Calculated properties

Formula; Space group; Case; Theory; Remark; Result; lab value
TiCu4; Pnma; -; BEEF-vdW; doubtful: it includes the strain energy of another functional's geometry; E_form -0.05 eV per atom; formation enthalpy -27.65 kJ/mol (calorimetry)
YPdGa2; Cmcm; neutral vacant Pd site, supercell of 32 atoms; HSE06; -; electronic DOS in a window of about ±0.4 eV centered on the Fermi energy 0.346 states/eV per atom; -